{"compound": "X2-Y₂SiO₅", "method": "B3LYP", "computed band gap [eV]": 6.71, "expt.": "optical gap 6.69 eV (8 K)"}